- Nb3NiZn [I4mm, no. 107]: PET-OMat-S (machine-learned potential) second-order elastic constant C44 41.44 GPa
- L12-ordered CuPt3, neutral Cu monovacancy, platinum-rich, 32 atoms/cell: SevenNet-0 (machine-learned potential) formation enthalpy 0.9 eV
- SrF2 [Pnma, no. 62]: PET-MAD-S 1.6 (machine-learned potential) mean atomic volume 15 Å^3/atom [expt.: SrF2 (Fm-3m): volume 16.26 Å³/atom (diffraction)]
- thorianite (ThO2), N substitutional on O, 1 in every 16 substituted: HSE06 theoretical largest eigenvalue gap in the neighborhood of the Fermi level 4.934 eV, theoretical ε(lowest unoccupied) − ε(highest occupied) 0.000 eV, total spin moment m_s of the cell 1 μ_B, maximum atom-resolved spin moment 0.644 μ_B [expt.: undoped ThO2 (fluorite (cubic), Fm-3m): band gap 5.4 eV (single crystal, spectroscopic ellipsometry)]
- Bi2TeSe [R-3m, no. 166], (11-20)-oriented surface, t_film = 7.0 Å: PBEsol E_surf 0.4 J/m²
- GeSiO4 [P-421m, no. 113], (001)-oriented surface, t_film = 11.2 Å: PBE+D3 electron affinity 5.4 eV
- YCl, S substitutional on Cl in a sheet, dopant: S, 5.56%: r2SCAN mean density of states in a window of roughly ±0.4 eV centred on E_F 1.008 states/eV per atom
- MoSi3C4 [P3m1, no. 156], neutral Si monovacancy (site 1 of 3), 32-atom host supercell: PW91 (remark: doubtful: the average over energy may be far from the value at the Fermi level itself, and can even change the other way) mean density of states in a window of roughly ±0.4 eV centred on E_F 0.279 states/eV per atom
- PtTe [R-3m], (10-11) surface, 13.5 Å film: PW91 mean density of states in a window of roughly ±0.2 eV centred on E_F 0.542 states/eV per atom
- HfZr [P-6m2, no. 187]: PBEsol mean density of states in a window of roughly ±0.2 eV centred on E_F 0.909 states/eV per atom, average band velocity magnitude at E_F 3.284 10⁵ m/s
- ScInN2 [P3m1, no. 156]: MACE-MPA-0 (machine-learned potential) B_0 110 GPa
- GaIn3Sb4 [Amm2, no. 38], neutral Ga monovacancy, pure-element reservoirs, 32-atom supercell: r2SCAN (remark: doubtful: it includes the strain energy of another functional's geometry) formation enthalpy 2.4 eV
- HfZrN2 [P4/mmm, no. 123]: PW91 theoretical E_g 0.0 eV
- MgCdCl4 [C2/m, no. 12]: PBEsol+D3 (remark: doubtful) harmonic average of the effective mass of holes over crystal directions 1.348 m₀
- Cd2SSe [Pmc21, no. 26], (010)-oriented surface, t_film = 21.9 Å: PBEsol ionization potential (IP) 5.7 eV
- Fe2CoPt [Immm, no. 71], (010)-oriented surface, t_film = 8.5 Å: r2SCAN net magnetization 2.1 μ_B/atom
- Si2CO6 [C2, no. 5], Sb substitutional on Si, dopant: Sb, 25%: PBE+D4 total spin moment m_s of the cell 1 μ_B, maximum atom-resolved spin moment 0.493 μ_B
- VSe2 [P-3m1, no. 164], 2D slab, 4-layer stack: PBE+D3(BJ) (remark: not the ground state) average nearest-neighbor distance ⟨d_NN⟩ 2.473 Å, thickness t measured between outermost atomic centres 21.16 Å, mean interlayer distance 5.993 Å
- Re3Co [P63/mmc, no. 194]: PBE theoretical E_g 0.0 eV
- Cd2PCl [R3m, no. 160], (11-20)-oriented surface, t_film = 10.8 Å: BLYP electron affinity 3.9 eV
- face-centered cubic Au, (111)-oriented surface, t_film = 14.2 Å: PBEsol vacuum work function 5.3 eV [expt.: work function 5.3 eV (single crystal, (111) face)]
- LiAlS2 [R3m, no. 160], (11-20)-oriented surface, t_film = 3.8 Å: HSE06@PBE theoretical min. direct gap 4.655 eV
- ferroelectric LiNbO3, (11-20)-oriented surface, t_film = 5.2 Å: PBE theoretical E_g 3.4 eV [expt.: bulk LiNbO3 (R3c): optical gap 3.8 eV (optical absorption)]
- MgCd2Zn3O6 [P3m1, no. 156], Cu substitutional on Zn (site 2 of 3), 1 in every 9 substituted: PBE theoretical ε(lowest unoccupied) − ε(highest occupied) 0.000 eV